Computed values

compound & space group & system & theory & remark & result & lab value \\
\hline
La2TiFeO6 & Amm2, No. 38 & - & DFT (PBE) & - & theoretical Eg 0.7 eV & - \\
NbSbI & R3m, No. 160 & - & PBE+D3(BJ) & - & density ρ 7.166 g/cc; ⟨dNN⟩ 2.845 Å; lattice constant a 3.377 Å; lattice parameter c 24.05 Å; mean distance d_avg of the 3 nearest atoms from the I site 2.794 Å & - \\
AlTiCN & R3m, No. 160 & - & PET-MAD-S 1.6 (machine-learned potential) & - & volume 9 Å3/atom & - \\
CaCdSi2O6 & C2/c & on the lattice of CaZnSi2O6 & DFT-LDA & - & theoretical smallest direct gap 4.190 eV & - \\
SnGe2Si3N8 & Pm & -3% uniaxial strain along [100] & DFT (PBEsol) & - & volume 12 Å3/atom & - \\
Li2SrSnS4 & I-42m, No. 121 & under 1 GPa pressure & DFT (PBEsol) & - & volume 21 Å3/atom & Li2SrSnS4 (I-42m) at ambient pressure: volume = 21.94 Å³/atom (296 K, diffraction) \\
Cs2CdPbBr6 & P4/mmm & +1.5% biaxial strain in the (100) plane & r2SCAN meta-GGA & - & lattice parameter c 11.51 Å; density ρ 4.525 g/cc; ⟨dNN⟩ 3.051 Å; shortest Cd–X distance (X in the first shell) 2.704 Å; distance from Cd to its farthest first-shell neighbor 2.944 Å; relative change in the (100) interplanar spacing -0.586 % & - \\
Ga2AlAsSb2 & Imm2, No. 44 & - & rSCAN & doubtful: it includes the strain energy of another functional's geometry & heat of formation -0.3 eV/atom & - \\
WSeTe & - & free-standing 2D crystal & r2SCAN meta-GGA & doubtful & electron affinity χ 3.1 eV & - \\
Cd4SSeTe2 & P3m1, No. 156 & P3m1 ordering, 40% unlike pairs & DFT-LDA & - & theoretical Eg 0.0 eV & - \\
Sc2MnO3S & P-6m2, No. 187 & - & DFT (PBEsol) & - & density of states within about 0.2 eV of the Fermi energy 0.260 states/eV per atom; spin polarization near the Fermi level -60.38 % & - \\
Ga2Al2SbAs3 & Cm, No. 8 & (010) plane strained biaxially by +2.25% & MACE-MPA-0 (machine-learned potential) & - & energy relative to the unstrained structure 9.333 meV atom⁻¹; mean biaxial stress (tension positive) 2.599 GPa & - \\
Ta4VN5 & P-6m2, No. 187 & (0001) plane strained biaxially by +0.8% & DFT (PBEsol) & - & volume 10 Å3/atom & - \\
Y-123 (YBa2Cu3O7) & - & - & DFT (PBEsol) & - & distance from Ba to its farthest first-shell neighbor 2.980 Å & - \\
PtSi & Pm-3m & - & DFT (PBE) & - & bulk elastic modulus 184 GPa & - \\
Na2SO & P31m, No. 157 & (0001) plane strained biaxially by -1% & DFT (PBE) & - & energy relative to the unstrained structure 0.890 meV atom⁻¹; mean biaxial stress (tension positive) -0.684 GPa & - \\
Pb2CdI6 & P3m1, No. 156 & - & rev-vdW-DF2 & without LO-TO splitting & highest phonon wavenumber at q = 0 (without LO–TO splitting) 131 1/cm & - \\
AuSbAsCl & P3m1, No. 156 & under 6 GPa pressure & PBE+D3(BJ) & - & ΔV/V0 -9.167 % & - \\
ZrTaC2 & R3m, No. 160 & - & DFT (PBE) & - & density ρ 8.079 g/cc; ⟨dNN⟩ 2.095 Å; lattice constant a 3.500 Å; lattice parameter c 17.22 Å; mean distance d_avg of the 4 nearest atoms from the Zr site 2.197 Å & - \\
Ga5N4As & I-4m2, No. 119 & - & PET-MAD-S 1.6 (machine-learned potential) & - & G_Hill 67.29 GPa; Young's modulus E in the Hill approximation 175.4 GPa; C11 246.7 GPa; C12 83.37 GPa; C13 116.4 GPa; C33 214.5 GPa & - \\
TaNbN2 & P3m1, No. 156 & - & r2SCAN meta-GGA & - & lattice constant a 3.157 Å; lattice parameter c 18.16 Å; density ρ 9.595 g/cc; ⟨dNN⟩ 1.972 Å; shortest N–X distance (X in the first shell) 1.955 Å; distance from N to its farthest first-shell neighbor 2.117 Å & - \\
cubic CaTiO3 & - & - & DFT (PBEsol) & - & lowest zone-center optical phonon frequency (negative if imaginary) -136.1 1/cm; average high-frequency dielectric constant 6.315; long-wavelength index of refraction (isotropic average) 2.513; optical birefringence (extraordinary minus ordinary) 0.000 & CaTiO3 (Pnma): electronic permittivity = 6 (from n squared); CaTiO3 (perovskite, Pnma): refractive index = 2.38 (at 589 nm, mean index), size of the birefringence = 0.017 (at 589 nm) \\
KCs3BrICl2 & P4/mmm, No. 123 & shear strain of +1.5% between the [001] and [100] directions & DFT (PBEsol) & doubtful & mh* (harmonic average over directions) 1.024 mₑ & - \\
Si4GeC3 & P-43m & - & DFT (PBE) & doubtful & density of states within about 0.2 eV of the Fermi energy 0.112 states/eV per atom & - \\